According to DFT (r2SCAN), an Al-on-Zn substitution (Al(Zn)) in indium gallium zinc oxide (InGaZnO4) [R3m] (1-in-7 replacement) has a substitutional energy of -2.96 eV.

At the DFT (r2SCAN) level, In3NPAs (11-20) [P3m1] (film thickness 6.0 Å) shows an electron affinity (EA) of 4.45 eV.

At the DFT (PBE) level, a (10-11)-oriented surface of barium cadmium phosphide (BaCd2P2) [P-3m1] (film thickness 3.4 Å) shows an electron affinity (EA) of 2.71 eV.

At the DFT (PBE) level, scandium indium oxide (ScInO3) [C2/m] shows a V/N of 12.9 Å3/atom.

At the PBE+D3(BJ) level, Ga6TeSe3S2 [Cm] shows an enthalpy of formation of -0.56 eV/atom.

According to DFT (PBE), a film, in (11-20) orientation, of intermetallic CoAg (thickness ≈ 8 Å) has an E_vac − EF of 4.21 eV.

According to SevenNet-0 (machine-learned potential), Y4O4Br3Cl [I4mm] has an enthalpy of formation of -3.03 eV/atom.

According to LAK, scandium aluminum nitride (ScAlN2) [Cm] has a calculated width of the largest electronic gap close to EF of 3.314 eV and a calculated ε(lowest unoccupied) − ε(highest occupied) of 3.314 eV.

According to DFT (PBEsol), scheelite-type CrYO4 (001) (film thickness 11.1 Å) has a magnetic moment per atom of 0.17 μB/atom.

At the MACE-MPA-0 (machine-learned potential) level, NaLiS3 [Cmc21] (remark: doubtful: the cell and its end members may not have kept one structure) shows a mixing energy relative to Na2S3 and Li2S3 in the Cmc21 structure of -11.75 meV/atom.

At the PET-OMat-S (machine-learned potential) level, a neutral native Sb interstitial (Sb(i)) in NiSbSe4 [P2/m] (24-atom cell, μi = μi(pure element)) (remark: doubtful: it relaxed to a cell whose proportions differ from the given one's by over 8%) shows a ΔEf of 0.50 eV.

According to HSE06@PBE, Ag2InGaSe4 [I-4] has a calculated Eg of 1.08 eV. In the lab, AgGa0.5In0.5Se2 (alloy, I-42d) shows a band gap of 1.4 eV (optical transmission edge).